Relaxed structures from a DFT study of interstitial Ag in Dy2O3 (Ia-3)

They can include metastable forms and reference structures, such as a clean host or a free molecule. Learned potentials proposed many of the starting structures, and made any amorphous part.

A periodic cell (AgDy32O48, charge +1), relaxed in r2SCAN with forces of up to 0.17 eV/Å left:
81
Lattice="0 0 -10.5989 0 10.5989 0 10.5989 0 0" pbc="T T T"
Dy 5.309 0.017 -10.586
Dy 7.956 2.31 -10.592
Dy 2.654 3.009 -10.59
Dy 0.01 5.316 -10.594
Dy 7.954 7.621 -10.581
O 6.746 3.892 -9.605
O 1.522 6.709 -9.56
O 9.149 9.242 -9.555
O 3.806 1.387 -9.55
O 9.563 1.51 -9.215
O 1.052 3.83 -9.217
O 6.334 6.778 -9.216
O 4.283 9.117 -9.213
O 6.681 1.042 -9.086
O 3.927 4.272 -9.096
O 9.229 6.35 -9.074
O 1.429 9.628 -9.144
Dy 0.111 8.056 -8.398
Dy 5.276 2.636 -8.298
Dy 7.496 5.205 -8.036
Dy 3.016 0.02 -7.939
Dy 8.306 0.014 -7.94
Dy 2.318 5.321 -7.945
Dy 0.016 2.655 -7.61
Dy 5.315 7.971 -7.593
O 1.382 1.045 -6.787
O 9.245 4.263 -6.775
O 3.945 6.37 -6.788
O 4.26 1.508 -6.666
O 6.335 3.804 -6.681
O 1.056 6.8 -6.65
O 9.576 9.101 -6.663
O 6.689 9.589 -6.74
Ag 9.256 6.652 -6.627
O 9.111 1.384 -6.339
O 1.545 3.913 -6.341
O 6.839 6.693 -6.326
O 3.818 9.244 -6.333
Dy 0.015 0.025 -5.285
Dy 5.287 0.046 -5.28
Dy 2.676 2.301 -5.288
Dy 7.953 3.007 -5.296
Dy 5.307 5.316 -5.285
Dy 2.673 7.64 -5.283
Dy 7.872 8.435 -5.184
Dy 0.202 5.129 -5.094
O 3.805 3.95 -4.252
O 6.801 1.399 -4.243
O 9.129 6.679 -4.234
O 1.499 9.246 -4.243
O 1.051 1.525 -3.918
O 9.557 3.78 -3.885
O 4.282 6.818 -3.917
O 6.29 9.18 -3.862
O 3.934 1.073 -3.787
O 6.681 4.278 -3.8
O 9.217 9.592 -3.773
O 1.416 6.372 -3.749
Dy 5.309 2.674 -2.981
Dy 0.006 7.976 -2.977
Dy 2.319 0.021 -2.641
Dy 7.599 0.049 -2.608
Dy 3.028 5.317 -2.624
Dy 8.287 5.314 -2.625
Dy 0.01 2.651 -2.27
Dy 5.306 7.971 -2.281
O 9.23 1.066 -1.478
O 1.379 4.278 -1.496
O 6.681 6.363 -1.481
O 3.938 9.579 -1.487
O 6.346 1.518 -1.359
O 4.255 3.817 -1.365
O 9.556 6.819 -1.354
O 1.056 9.126 -1.367
O 1.509 1.393 -1.041
O 9.109 3.945 -1.016
O 3.816 6.695 -1.038
O 6.81 9.246 -1.014
Dy 0.015 0.04 -0.015
Dy 5.279 5.312 -0.011
Dy 2.689 8.327 -0.018

A periodic cell (AgDy32O48, charge +3, net moment 2 μB), relaxed in HSE06:
81
Lattice="0 0 -10.5989 0 10.5989 0 10.5989 0 0" pbc="T T T"
O 3.812 1.372 -9.57
O 6.777 3.919 -9.603
O 1.522 6.663 -9.548
O 9.019 9.199 -9.432
O 4.234 9.081 -9.251
O 9.552 1.507 -9.236
O 1.061 3.792 -9.229
O 6.485 6.883 -9.212
O 6.664 1.069 -9.094
O 3.943 4.279 -9.121
O 1.385 9.59 -9.137
O 9.215 6.467 -9.016
Dy 5.267 2.649 -8.306
Dy 0.214 7.963 -8.28
Dy 2.994 0.026 -7.968
Dy 7.633 5.088 -7.975
Ag 7.959 7.943 -7.956
Dy 8.284 0.199 -7.936
Dy 2.324 5.261 -7.943
Dy 0.051 2.638 -7.606
Dy 5.104 7.923 -7.632
O 6.702 9.419 -6.896
O 1.375 1.008 -6.791
O 9.253 4.218 -6.817
O 3.934 6.296 -6.775
O 4.257 1.495 -6.683
O 6.365 3.78 -6.676
O 1.084 6.805 -6.661
O 9.432 9.002 -6.7
O 6.898 6.687 -6.48
O 3.796 9.223 -6.363
O 9.139 1.368 -6.309
O 1.506 3.915 -6.342
Dy 0.033 0.005 -5.267
Dy 5.27 0.017 -5.295
Dy 2.653 2.298 -5.303
Dy 7.972 2.978 -5.274
Dy 0.012 5.29 -5.303
Dy 5.297 5.254 -5.283
Dy 2.664 7.593 -5.264
Dy 7.938 8.267 -5.101
O 6.793 1.36 -4.292
O 3.827 3.922 -4.277
O 1.511 9.216 -4.255
O 9.097 6.648 -4.231
O 1.038 1.474 -3.935
O 9.573 3.796 -3.928
O 4.296 6.778 -3.941
O 6.312 9.125 -3.931
O 3.938 1.023 -3.825
O 6.686 4.242 -3.805
O 1.387 6.329 -3.809
O 9.238 9.535 -3.794
Dy 5.306 2.638 -3.001
Dy 0.042 7.93 -2.991
Dy 7.609 0.036 -2.662
Dy 3.005 5.291 -2.661
Dy 8.308 5.251 -2.651
Dy 2.314 10.595 -2.651
Dy 0.012 2.649 -2.312
Dy 5.277 7.956 -2.321
O 9.232 1.045 -1.508
O 1.38 4.264 -1.488
O 6.679 6.351 -1.519
O 3.931 9.557 -1.503
O 6.344 1.491 -1.385
O 4.28 3.813 -1.378
O 9.605 6.761 -1.382
O 1.023 9.108 -1.372
O 3.808 6.67 -1.058
O 6.821 9.238 -1.082
O 1.491 1.365 -1.036
O 9.124 3.928 -1.021
Dy 7.979 7.619 -0.212
Dy 0.021 0.033 -0.03
Dy 7.945 2.309 -0.039
Dy 2.665 2.989 -0.01
Dy 0.049 5.27 -0.018
Dy 5.285 5.282 -0.046
Dy 2.654 8.293 -0.049
Dy 5.306 10.596 -0.01

A periodic cell (AgDy32O48, charge +2, net moment 1 μB), relaxed in HSE06:
81
Lattice="0 0 -10.5989 0 10.5989 0 10.5989 0 0" pbc="T T T"
Dy 0.018 5.299 -10.593
Dy 5.302 10.595 -10.594
O 3.801 1.369 -9.564
O 6.757 3.889 -9.604
O 1.507 6.679 -9.533
O 9.011 9.195 -9.432
O 6.319 6.767 -9.279
O 9.555 1.509 -9.222
O 1.038 3.812 -9.22
O 4.224 9.096 -9.243
O 6.67 1.054 -9.079
O 3.919 4.26 -9.116
O 1.373 9.591 -9.125
O 9.19 6.45 -9.023
Dy 5.261 2.64 -8.304
Dy 0.169 7.991 -8.245
Dy 2.984 0.023 -7.957
Dy 7.585 5.121 -7.996
Dy 8.313 0.176 -7.9
Dy 2.314 5.274 -7.94
Ag 7.949 7.948 -7.949
Dy 5.129 7.905 -7.652
Dy 0.037 2.657 -7.593
O 6.707 9.446 -6.874
O 1.38 1.037 -6.781
O 9.227 4.243 -6.818
O 3.925 6.306 -6.772
O 4.26 1.485 -6.677
O 6.342 3.788 -6.675
O 1.074 6.8 -6.654
O 9.579 9.129 -6.618
O 6.886 6.701 -6.465
O 3.791 9.216 -6.364
O 9.14 1.408 -6.293
O 1.498 3.928 -6.333
Dy 0.03 0.02 -5.256
Dy 2.659 2.308 -5.298
Dy 7.957 2.997 -5.275
Dy 5.303 5.282 -5.282
Dy 10.595 5.301 -5.302
Dy 2.65 7.605 -5.265
Dy 5.28 10.597 -5.304
Dy 7.99 8.313 -5.139
O 6.795 1.359 -4.289
O 3.832 3.933 -4.284
O 9.095 6.666 -4.23
O 1.518 9.23 -4.227
O 1.072 1.52 -3.902
O 9.562 3.805 -3.923
O 4.272 6.786 -3.94
O 6.333 9.113 -3.931
O 3.945 1.02 -3.822
O 6.677 4.25 -3.801
O 1.371 6.334 -3.804
O 9.244 9.555 -3.749
Dy 5.299 2.639 -3.001
Dy 0.034 7.939 -2.973
Dy 2.984 5.283 -2.662
Dy 2.314 0.014 -2.635
Dy 7.596 0.031 -2.65
Dy 8.301 5.266 -2.649
Dy 0 2.659 -2.298
Dy 5.264 7.957 -2.326
O 9.221 1.047 -1.497
O 1.354 4.277 -1.476
O 6.654 6.341 -1.55
O 3.928 9.562 -1.494
O 6.335 1.492 -1.375
O 4.226 3.777 -1.396
O 9.565 6.783 -1.367
O 1.026 9.11 -1.359
O 3.78 6.666 -1.071
O 6.803 9.23 -1.068
O 1.467 1.364 -1.014
O 9.103 3.938 -1.009
Dy 7.907 7.582 -0.159
Dy 10.594 0.015 -0.016
Dy 7.941 2.3 -0.023
Dy 2.639 2.989 -0.001
Dy 5.268 5.277 -0.042
Dy 2.648 8.291 -0.033

A periodic cell (AgDy32O48, charge +1), relaxed in HSE06:
81
Lattice="0 0 -10.5989 0 10.5989 0 10.5989 0 0" pbc="T T T"
Dy 5.308 10.589 -10.59
O 3.806 1.364 -9.56
O 6.775 3.904 -9.578
O 1.528 6.67 -9.555
O 9.105 9.242 -9.559
O 9.554 1.527 -9.227
O 1.052 3.798 -9.227
O 6.34 6.79 -9.239
O 4.244 9.095 -9.222
O 6.676 1.054 -9.096
O 3.933 4.258 -9.106
O 9.242 6.341 -9.105
O 1.394 9.578 -9.123
Dy 5.274 2.637 -8.298
Dy 0.135 7.963 -8.31
Dy 7.585 5.164 -7.963
Dy 2.984 0.021 -7.949
Dy 8.31 0.128 -7.934
Dy 2.315 5.276 -7.948
Ag 7.954 7.942 -7.943
Dy 0.024 2.659 -7.599
Dy 5.167 7.934 -7.587
O 1.366 1.038 -6.791
O 9.221 4.242 -6.802
O 3.905 6.318 -6.775
O 6.655 9.556 -6.793
O 4.246 1.5 -6.669
O 6.342 3.77 -6.67
O 1.055 6.8 -6.676
O 9.558 9.104 -6.656
O 9.121 1.392 -6.319
O 1.492 3.933 -6.337
O 6.792 6.654 -6.336
O 3.771 9.227 -6.342
Dy 0.009 0.001 -5.284
Dy 5.282 0.009 -5.297
Dy 2.645 2.312 -5.295
Dy 7.95 2.984 -5.276
Dy 5.297 5.284 -5.289
Dy 10.588 5.308 -5.308
Dy 2.639 7.599 -5.275
Dy 7.934 8.309 -5.164
O 6.79 1.366 -4.259
O 3.801 3.924 -4.252
O 9.096 6.675 -4.243
O 1.5 9.227 -4.246
O 1.046 1.496 -3.924
O 9.561 3.805 -3.934
O 4.259 6.791 -3.932
O 6.319 9.122 -3.905
O 3.924 1.045 -3.801
O 6.669 4.245 -3.798
O 1.365 6.336 -3.807
O 9.227 9.555 -3.77
Dy 5.295 2.645 -2.986
Dy 0.021 7.948 -2.985
Dy 2.986 5.294 -2.653
Dy 8.297 5.274 -2.661
Dy 2.312 0.003 -2.646
Dy 7.6 0.024 -2.637
Dy 0.004 2.653 -2.313
Dy 5.277 7.949 -2.313
O 9.228 1.052 -1.5
O 1.374 4.252 -1.497
O 6.671 6.341 -1.527
O 3.933 9.56 -1.492
O 6.336 1.492 -1.365
O 4.252 3.801 -1.374
O 9.577 6.775 -1.393
O 1.039 9.105 -1.366
O 3.799 6.669 -1.052
O 6.801 9.221 -1.055
O 1.497 1.374 -1.047
O 9.107 3.932 -1.039
Dy 7.964 7.587 -0.13
Dy 0.002 0.014 -0.01
Dy 7.947 2.313 -0.023
Dy 2.653 2.986 -0.004
Dy 0.016 5.289 -0.001
Dy 5.289 5.297 -0.015
Dy 2.661 8.297 -0.024

A periodic cell (AgDy32O48, net moment 1 μB), relaxed in HSE06:
81
Lattice="0 0 -10.5989 0 10.5989 0 10.5989 0 0" pbc="T T T"
Dy 5.324 10.572 -10.573
O 9.175 9.242 -9.667
O 3.809 1.354 -9.557
O 6.786 3.891 -9.571
O 1.526 6.667 -9.571
O 9.572 1.525 -9.229
O 1.053 3.791 -9.238
O 9.244 6.23 -9.176
O 6.231 6.719 -9.243
O 4.249 9.097 -9.206
O 6.692 1.048 -9.098
O 3.927 4.233 -9.101
O 1.405 9.571 -9.112
Dy 5.286 2.624 -8.296
Dy 0.097 7.95 -8.326
Dy 7.57 5.201 -7.95
Dy 2.31 5.281 -7.96
Dy 2.989 0.016 -7.937
Dy 8.327 0.093 -7.947
Ag 7.953 7.943 -7.944
Dy 0.012 2.672 -7.601
Dy 5.204 7.947 -7.571
O 1.372 1.064 -6.796
O 9.205 4.249 -6.799
O 3.893 6.326 -6.786
O 4.245 1.506 -6.659
O 6.326 3.772 -6.668
O 1.05 6.799 -6.692
O 9.668 9.178 -6.655
O 6.653 9.665 -6.722
O 9.111 1.405 -6.326
O 1.489 3.943 -6.34
O 3.772 9.229 -6.326
O 6.721 6.654 -6.229
Dy 0.012 0.03 -5.281
Dy 5.28 0.012 -5.268
Dy 2.645 2.321 -5.292
Dy 7.937 2.989 -5.283
Dy 5.267 5.28 -5.287
Dy 10.573 5.324 -5.324
Dy 2.626 7.601 -5.286
Dy 7.947 8.325 -5.202
O 6.797 1.371 -4.234
O 3.781 3.92 -4.235
O 9.098 6.691 -4.248
O 1.506 9.238 -4.245
O 1.063 1.516 -3.92
O 9.557 3.808 -3.943
O 4.234 6.796 -3.926
O 6.326 9.112 -3.893
O 3.92 1.064 -3.781
O 6.659 4.245 -3.792
O 1.355 6.34 -3.809
O 9.23 9.572 -3.772
Dy 5.292 2.645 -2.977
Dy 0.016 7.96 -2.989
Dy 2.976 5.291 -2.653
Dy 8.296 5.286 -2.672
Dy 2.322 0.006 -2.646
Dy 7.601 0.011 -2.625
Dy 0.006 2.652 -2.321
Dy 5.282 7.936 -2.309
O 9.238 1.052 -1.506
O 1.379 4.233 -1.517
O 6.668 6.325 -1.525
O 3.943 9.556 -1.49
O 6.34 1.49 -1.355
O 4.235 3.781 -1.379
O 9.571 6.785 -1.405
O 1.064 9.1 -1.372
O 1.517 1.377 -1.064
O 9.101 3.926 -1.064
O 3.792 6.659 -1.053
O 6.799 9.205 -1.049
Dy 7.951 7.571 -0.094
Dy 0.03 0.017 -0.012
Dy 7.96 2.308 -0.015
Dy 2.652 2.976 -0.006
Dy 0.018 5.286 -0.031
Dy 5.287 5.268 -0.017
Dy 2.673 8.296 -0.012

A periodic cell (AgDy32O48, charge -1), relaxed in HSE06 with forces of up to 0.15 eV/Å left:
81
Lattice="0 0 -10.5989 0 10.5989 0 10.5989 0 0" pbc="T T T"
Dy 5.238 0.007 -10.562
Dy 7.975 2.31 -10.581
Dy 2.677 8.248 -10.584
O 6.814 3.928 -9.564
O 1.523 6.621 -9.565
O 3.784 1.38 -9.54
O 9.079 9.169 -9.405
O 9.571 1.447 -9.267
O 1.121 3.761 -9.25
O 9.261 6.302 -9.175
O 6.345 6.792 -9.247
O 4.237 9.097 -9.207
O 6.666 1.042 -9.081
O 3.952 4.241 -9.131
O 1.354 9.514 -9.107
Dy 5.31 2.652 -8.29
Dy 0.013 7.896 -8.315
Dy 2.349 5.282 -7.974
Dy 7.614 5.341 -8.022
Dy 3.008 10.587 -7.995
Dy 8.297 10.594 -7.953
Dy 0.013 2.675 -7.673
Dy 5.311 7.939 -7.649
O 1.463 1.156 -6.926
O 9.26 4.333 -6.85
O 3.953 6.338 -6.81
O 6.661 9.529 -6.793
O 4.295 1.468 -6.678
O 6.342 3.86 -6.723
O 1.089 6.801 -6.681
O 9.612 9.044 -6.64
O 9.152 1.46 -6.474
O 6.807 6.672 -6.369
O 1.522 3.957 -6.348
O 3.755 9.226 -6.334
Dy 0.383 10.462 -5.55
Dy 7.964 3.101 -5.384
Dy 2.716 2.349 -5.331
Dy 0.037 5.338 -5.302
Dy 5.317 5.305 -5.304
Dy 2.672 7.557 -5.282
Dy 7.923 8.242 -5.339
Dy 5.303 10.568 -5.267
Ag 8.612 0.367 -4.587
O 6.698 1.499 -4.444
O 3.846 3.927 -4.261
O 9.119 6.746 -4.245
O 1.503 9.17 -4.235
O 1.143 1.452 -4.043
O 9.584 3.824 -3.985
O 4.272 6.773 -3.929
O 6.399 9.064 -3.852
O 3.963 1.043 -3.793
O 6.702 4.276 -3.841
O 1.391 6.32 -3.792
Dy 5.357 2.63 -3.008
Dy 10.549 7.993 -2.87
Dy 2.989 5.266 -2.651
Dy 8.347 5.261 -2.66
Dy 2.344 10.583 -2.653
Dy 10.588 2.562 -2.404
Dy 5.285 7.907 -2.27
Dy 7.62 10.374 -2.247
O 1.389 4.158 -1.555
O 9.181 1.158 -1.478
O 6.723 6.31 -1.532
O 9.151 9.083 -1.538
O 3.947 9.558 -1.505
O 4.28 3.77 -1.385
O 9.712 6.547 -1.433
O 1.236 9.033 -1.391
O 6.338 1.447 -1.346
O 1.465 1.307 -1.096
O 9.116 3.876 -1.069
O 3.809 6.625 -1.047
O 6.552 9.083 -0.802
Dy 10.46 10.407 -0.167
Dy 2.65 2.936 -0.051
Dy 8.105 7.63 -0.137
Dy 0.039 5.199 -0.026
Dy 5.34 5.29 -0.018

A periodic cell (AgDy32O48, charge -2, net moment 1 μB), relaxed in HSE06:
81
Lattice="0 0 -10.5989 0 10.5989 0 10.5989 0 0" pbc="T T T"
Dy 2.654 8.294 -10.556
Dy 2.634 3.072 -10.534
O 9.053 9.27 -9.572
O 3.78 1.458 -9.511
O 6.799 3.966 -9.518
O 1.496 6.698 -9.515
O 6.359 6.843 -9.282
O 4.265 9.17 -9.261
O 9.536 1.526 -9.249
O 1.035 3.874 -9.207
O 6.631 1.104 -9.125
O 3.943 4.318 -9.084
O 9.227 6.395 -9.137
O 1.341 9.579 -9.101
Dy 5.296 2.685 -8.271
Dy 10.576 7.982 -8.282
Dy 8.22 0.042 -7.993
Dy 2.961 0.051 -7.982
Dy 7.624 5.353 -7.99
Dy 2.311 5.378 -7.922
Dy 10.569 2.687 -7.657
Dy 5.299 8.012 -7.677
O 1.332 1.105 -6.838
O 9.245 4.307 -6.822
O 3.932 6.431 -6.835
O 6.612 9.611 -6.766
O 6.382 3.816 -6.722
O 1.026 6.84 -6.67
O 9.486 9.145 -6.725
O 4.216 1.517 -6.587
O 3.773 9.251 -6.55
O 9.052 1.412 -6.416
O 1.492 3.965 -6.35
O 6.8 6.721 -6.43
Dy 2.601 2.381 -5.352
Dy 7.977 3.038 -5.354
Dy 5.294 5.322 -5.397
Dy 10.524 0.033 -5.346
Dy 0.014 5.355 -5.296
Dy 7.94 8.296 -5.334
Dy 2.77 7.748 -5.224
Dy 5.184 10.491 -5.196
O 1.214 9.121 -4.432
O 3.861 3.949 -4.332
O 9.08 6.668 -4.283
O 6.753 1.454 -4.233
O 1.031 1.433 -3.968
O 6.807 4.465 -4.026
O 9.595 3.798 -3.936
O 4.326 6.67 -3.946
O 6.498 9.119 -3.937
O 3.826 9.317 -3.925
O 1.383 6.363 -3.789
O 9.206 9.594 -3.821
Dy 10.502 7.916 -3.043
Dy 5.726 2.958 -2.866
Dy 2.25 10.224 -2.782
Dy 7.608 0.034 -2.667
Dy 3.022 5.318 -2.691
Ag 3.289 2.011 -2.56
Dy 8.273 5.277 -2.582
Dy 5.151 8.115 -2.439
Dy 0.041 2.639 -2.303
O 6.658 6.468 -1.571
O 9.24 1.065 -1.524
O 1.405 4.285 -1.499
O 6.405 1.504 -1.37
O 4.248 3.875 -1.363
O 9.517 6.811 -1.373
O 0.973 9.019 -1.369
O 3.808 9.579 -1.327
O 3.777 6.705 -1.078
O 6.723 9.305 -1.073
O 9.242 3.941 -0.999
O 1.446 1.416 -0.941
Dy 5.218 0.106 -0.073
Dy 7.931 2.404 -0.051
Dy 5.375 5.334 -0.094
Dy 7.897 7.685 -0.066
Dy 10.582 0.025 -0.019
Dy 0.028 5.367 -0.021

A periodic cell (AgDy32O48, charge -3, net moment 2 μB), relaxed in HSE06 with forces of up to 0.15 eV/Å left:
81
Lattice="0 0 -10.5989 0 10.5989 0 10.5989 0 0" pbc="T T T"
Dy 0.012 5.379 -10.589
Dy 2.65 8.287 -10.566
Dy 2.631 3.103 -10.515
O 9.05 9.281 -9.579
O 3.781 1.469 -9.501
O 6.806 3.965 -9.525
O 1.489 6.713 -9.494
O 9.526 1.534 -9.254
O 6.352 6.842 -9.29
O 4.262 9.18 -9.27
O 1.026 3.885 -9.182
O 6.625 1.105 -9.137
O 3.956 4.328 -9.075
O 9.212 6.428 -9.115
O 1.338 9.589 -9.099
Dy 5.296 2.684 -8.259
Dy 10.579 7.989 -8.269
Dy 8.208 0.044 -8.003
Dy 2.957 0.068 -7.972
Dy 7.633 5.351 -7.993
Dy 2.314 5.386 -7.916
Dy 10.572 2.68 -7.654
Dy 5.297 8.023 -7.689
O 1.323 1.104 -6.822
O 9.259 4.302 -6.814
O 3.942 6.44 -6.841
O 6.604 9.616 -6.768
O 6.402 3.821 -6.732
O 1.029 6.829 -6.656
O 9.458 9.13 -6.736
O 4.205 1.523 -6.566
O 3.767 9.251 -6.555
O 6.816 6.733 -6.456
O 9.043 1.403 -6.426
O 1.506 3.959 -6.386
Dy 10.513 0.01 -5.356
Dy 7.983 3.034 -5.356
Dy 5.324 5.336 -5.404
Dy 2.553 2.414 -5.278
Dy 7.94 8.283 -5.329
Dy 0.064 5.302 -5.244
Dy 2.77 7.737 -5.222
Dy 5.173 10.494 -5.196
O 4.015 3.903 -4.391
O 1.205 9.099 -4.45
O 9.093 6.652 -4.279
O 6.758 1.444 -4.246
O 6.827 4.475 -4.033
O 0.97 1.306 -3.945
O 9.555 3.783 -3.925
O 4.313 6.644 -3.948
O 6.489 9.107 -3.936
O 3.82 9.304 -3.932
O 1.395 6.396 -3.776
O 9.195 9.567 -3.826
Dy 10.504 7.91 -3.039
Dy 5.723 2.958 -2.898
Dy 2.988 5.213 -2.755
Dy 2.236 10.218 -2.804
Dy 7.617 0.035 -2.671
Dy 8.273 5.27 -2.575
Ag 3.261 2.029 -2.538
Dy 5.127 8.094 -2.442
Dy 0.14 2.702 -2.341
O 6.656 6.477 -1.577
O 9.257 1.075 -1.548
O 6.413 1.507 -1.385
O 4.263 3.858 -1.365
O 1.413 4.384 -1.371
O 9.505 6.821 -1.362
O 0.967 9.029 -1.369
O 3.8 9.57 -1.334
O 3.765 6.686 -1.083
O 6.712 9.311 -1.075
O 9.256 3.949 -1.005
O 1.447 1.448 -0.899
Dy 5.197 0.127 -0.098
Dy 7.943 2.41 -0.082
Dy 5.366 5.337 -0.112
Dy 7.887 7.698 -0.066
Dy 10.579 0.044 -0.037

A periodic cell (AgDy32O48, net moment 1 μB), relaxed in HSE06:
81
Lattice="0 0 -10.5989 0 10.5989 0 10.5989 0 0" pbc="T T T"
Dy 5.326 10.571 -10.572
O 3.812 1.355 -9.556
O 6.788 3.916 -9.565
O 1.522 6.663 -9.568
O 9.105 9.233 -9.607
O 9.568 1.526 -9.233
O 1.061 3.79 -9.243
O 9.227 6.218 -9.243
O 6.288 6.789 -9.233
O 4.243 9.1 -9.207
O 6.689 1.057 -9.099
O 3.932 4.243 -9.099
O 1.382 9.566 -9.11
Dy 5.292 2.636 -8.295
Dy 0.08 7.927 -8.3
Dy 2.309 5.28 -7.96
Dy 2.976 0.015 -7.942
Dy 8.336 0.116 -7.929
Dy 7.596 5.222 -7.927
Ag 7.983 7.92 -7.915
Dy 0.02 2.672 -7.606
Dy 5.184 7.929 -7.561
O 1.376 1.072 -6.792
O 9.208 4.228 -6.804
O 3.881 6.322 -6.781
O 6.662 9.609 -6.79
O 4.25 1.503 -6.667
O 6.327 3.777 -6.663
O 1.072 6.805 -6.688
O 9.678 9.246 -6.672
O 9.116 1.419 -6.321
O 1.485 3.949 -6.34
O 3.774 9.234 -6.329
O 6.651 6.674 -6.213
Dy 0.015 0.041 -5.27
Dy 5.297 0.008 -5.292
Dy 2.648 2.325 -5.294
Dy 7.937 2.992 -5.28
Dy 5.255 5.27 -5.283
Dy 10.548 5.349 -5.348
Dy 2.627 7.606 -5.278
Dy 7.967 8.3 -5.218
O 6.797 1.367 -4.243
O 3.773 3.911 -4.216
O 9.092 6.69 -4.226
O 1.509 9.244 -4.237
O 1.081 1.522 -3.911
O 9.557 3.812 -3.948
O 4.225 6.793 -3.92
O 6.33 9.111 -3.914
O 3.932 1.046 -3.796
O 6.652 4.238 -3.789
O 1.35 6.342 -3.812
O 9.234 9.57 -3.775
Dy 5.29 2.639 -2.971
Dy 0.017 7.961 -2.989
Dy 8.29 5.279 -2.672
Dy 2.327 0.008 -2.639
Dy 7.6 0.006 -2.635
Dy 2.971 5.293 -2.648
Dy 0.004 2.649 -2.325
Dy 5.283 7.942 -2.319
O 9.23 1.048 -1.503
O 1.386 4.217 -1.523
O 6.663 6.329 -1.524
O 3.942 9.556 -1.485
O 6.34 1.487 -1.355
O 4.251 3.797 -1.365
O 9.575 6.781 -1.417
O 1.054 9.1 -1.365
O 9.104 3.921 -1.073
O 6.798 9.206 -1.055
O 1.501 1.365 -1.045
O 3.795 6.667 -1.047
Dy 7.967 7.56 -0.113
Dy 0.005 0.002 -0.006
Dy 7.954 2.321 -0.015
Dy 2.658 2.971 -0.007
Dy 0.027 5.282 -0.042
Dy 5.291 5.292 0
Dy 2.662 8.296 -0.005

A periodic cell (AgDy32O48, charge -3), relaxed in HSE06 with forces of up to 0.17 eV/Å left:
81
Lattice="0 0 -10.5989 0 10.5989 0 10.5989 0 0" pbc="T T T"
Dy 2.657 8.284 -10.565
Dy 2.64 3.064 -10.545
O 9.05 9.269 -9.563
O 3.776 1.447 -9.507
O 6.808 3.955 -9.46
O 1.515 6.702 -9.501
O 6.378 6.834 -9.288
O 4.253 9.154 -9.259
O 9.539 1.527 -9.246
O 1.051 3.875 -9.204
O 6.617 1.1 -9.125
O 3.951 4.297 -9.086
O 9.241 6.392 -9.122
O 1.34 9.575 -9.102
Dy 5.297 2.683 -8.262
Dy 10.581 7.982 -8.276
Dy 2.956 0.046 -7.984
Dy 8.216 0.059 -8.005
Dy 7.627 5.354 -7.978
Dy 2.328 5.37 -7.925
Dy 10.559 2.69 -7.667
Dy 5.301 8.003 -7.687
O 1.322 1.102 -6.845
O 9.245 4.308 -6.814
O 3.935 6.436 -6.838
O 6.603 9.614 -6.774
O 6.376 3.808 -6.706
O 1.034 6.842 -6.67
O 9.48 9.147 -6.73
O 4.2 1.514 -6.583
O 3.775 9.249 -6.551
O 9.047 1.416 -6.416
O 1.485 3.967 -6.359
O 6.791 6.727 -6.432
Dy 2.582 2.383 -5.358
Dy 5.292 5.318 -5.392
Dy 10.512 0.031 -5.345
Dy 7.982 3.046 -5.335
Dy 0.007 5.362 -5.288
Dy 7.935 8.297 -5.335
Dy 2.77 7.754 -5.221
Dy 5.179 10.496 -5.194
O 3.825 3.975 -4.36
O 1.208 9.122 -4.431
O 9.087 6.683 -4.311
O 6.762 1.457 -4.237
O 1.005 1.43 -3.977
O 6.815 4.489 -4.047
O 4.328 6.682 -3.95
O 9.613 3.808 -3.923
O 6.49 9.124 -3.941
O 3.818 9.328 -3.925
O 1.382 6.371 -3.788
O 9.199 9.591 -3.823
Dy 10.488 7.907 -3.043
Dy 5.763 2.975 -2.839
Dy 2.24 10.23 -2.774
Dy 7.6 0.037 -2.666
Dy 3.021 5.323 -2.694
Ag 3.329 2.014 -2.614
Dy 8.254 5.221 -2.525
Dy 5.151 8.117 -2.435
Dy 0.044 2.637 -2.291
O 6.671 6.527 -1.589
O 9.23 1.056 -1.527
O 1.416 4.291 -1.502
O 6.362 1.45 -1.38
O 4.218 3.872 -1.375
O 9.527 6.804 -1.36
O 0.966 9.016 -1.366
O 3.804 9.581 -1.326
O 3.785 6.706 -1.094
O 6.728 9.305 -1.062
O 1.429 1.414 -0.923
O 9.318 3.926 -0.946
Dy 5.218 0.093 -0.062
Dy 7.88 2.451 -0.118
Dy 5.446 5.282 -0.149
Dy 7.902 7.687 -0.066
Dy 10.565 0.036 -0.012
Dy 0.052 5.375 -0.018
